Calculated properties

We ran r2SCAN meta-GGA on AcNiZn$_{2}$ (Cmcm) and found that its G-modulus is 29 GPa and its Young modulus is 78 GPa.

When PtAg3 (Pm-3m) is calculated with derived from VASP (r2SCAN) and from the RPA on the volume (on r2SCAN's orbitals), the RPA contraction is 1.4 %.

When Ca2Al2Sn2O9 (Pbcn) is calculated with r2SCAN+rVV10, the volume is 12.2 Å3/atom. In experiments on it, the volume is 12.25 Å³/atom (293 K, diffraction).

When BaAgP (P6$_{3}$/mmc) is calculated with HSE06 hybrid DFT, the calculated lowest direct bandgap is 1.19 eV.